crystal, symmetry, case, method, remark, result, measured
cubic Pb3Sr, "Pm-3m, #221", -, r2SCAN+rVV10, doubtful, "near-Fermi-level density of states (DOS, window half-width ≈ 0.4 eV) 0.428 states/eV per atom", -
HfSiSe, P4/nmm, "(100) surface, 3.6 Å film", GGA-PBEsol, -, work function 4.54 eV, -
orthorhombic Au3K2(100) surface, "Immm, #71", 9.7 Å film, GGA-PBEsol, -, "near-Fermi-level density of states (DOS, window half-width ≈ 0.2 eV) 0.170 states/eV per atom", -
w-aluminium nitride(11-20) surface, -, 4.7 Å film, HSE06@PBE, -, ionization potential 6.25 eV, "AlN (P63mc): ionisation energy 9.5 eV (air-exposed epitaxial film, unchanged after sputter and anneal, synchrotron ARUPS)"
orthorhombic AuLiS, "Fddd, #70", -, HSE, -, calculated maximum gap around the Fermi energy 2.333 eV; calculated gap between the highest occupied and lowest unoccupied levels 2.333 eV, -
D019 Fe3Ga, "P6_3/mmc, #194", -, PW91, -, "near-Fermi-level density of states (DOS, window half-width ≈ 0.2 eV) 0.719 states/eV per atom; spin polarization near the Fermi level 8.98 %; largest atomic spin magnetic moment 2.151 Bohr magnetons", "Fe3Ga (Fm-3m): ordered moment 2.18 μB (for Fe, 298 K, site D)"
monoclinic CMoW(001) surface, "P2_1/c, #14", 12.2 Å film, GGA-PBE, -, "near-Fermi-level density of states (DOS, window half-width ≈ 0.2 eV) 0.607 states/eV per atom", -
LiNbO3-type lithium metatantalate, -, -, r²SCAN, -, Hill-averaged shear modulus GH 93.16 GPa; E_VRH 226.9 GPa; stiffness matrix element C11 242.0 GPa; stiffness matrix element C12 53.35 GPa; stiffness matrix element C13 84.99 GPa; stiffness matrix element C33 285.4 GPa, "shear modulus 92.02 GPa (trigonal, 298 K, Hill average of measured adiabatic single-crystal elastic constants), Young's modulus 200 GPa (approximate value), C11 233 GPa (296 K, ultrasonic velocities), C12 47 GPa (single crystal, 298 K), C13 83.6 GPa (single crystal), C33 275 GPa (trigonal, single crystal, constant electric field)"